Simulation summary

Calculations on CaNa$_{2}$H$_{2}$Cl$_{2}$ (P4/mmm) with SevenNet-l3i5+D3(BJ) (machine-learned potential) yield a minimum optical phonon frequency ω$_{min}$ at the Γ point (imaginary modes negative) of -400.9 cm-1.

Calculations on cesium sulfide (P4$_{2}$/mnm) with LDA+SOC yield a CBM effective mass of 0.37 m_e.

Calculations on SnSi3CGe3 (Amm2) with PBEsol yield a density of states N(E) averaged over approximately E$_{F}$ ± 0.2 eV of 0.243 states/eV per atom.

With PBE+D3(BJ), we obtain for PtZrAs$_{2}$Cl$_{2}$ (P2/m) (at p = 4.5 GPa) a cell volume per atom of 19.3 Å^3/atom.

Calculations on quartz-type germanium dioxide with PBE yield a shear modulus (VRH average) of 25.14 GPa, an E$_{VRH}$ of 62.50 GPa, an elastic stiffness coefficient c$_{11}$ of 60.76 GPa, an elastic stiffness coefficient c$_{12}$ of 24.84 GPa and an elastic stiffness coefficient c$_{13}$ of 25.48 GPa. Experimentally, GeO2 (P3221) has a C11 of 64 GPa (single crystal, Brillouin scattering), a C12 of 25.1 GPa (single crystal, Brillouin scattering) and a C13 of 32 GPa (single crystal, Brillouin scattering). Experimentally, GeO2 (amorphous, vitreous) has a Young's modulus of 43.3 GPa (298 K). Experimentally, GeO2 (tetragonal, P42/mnm) has a shear modulus of 150 GPa.

With PET-OMAD-S (machine-learned potential), we obtain for GaScO$_{3}$ (R3c) a cell volume per atom of 10.6 Å^3/atom.

With rev-vdW-DF2, we obtain for Ga$_{2}$Pb$_{2}$Te$_{5}$ (P$\bar{3}$m1) (-1% equibiaxial strain in (11$\bar{2}$0)) a cell volume per atom of 29.8 Å^3/atom.

With HSE06@PBE, we obtain for ordered Cd$_{0.25}$Zn$_{0.75}$S$_{0.75}$Se$_{0.25}$ (R3m) a computed VBM–CBM gap of 2.57 eV.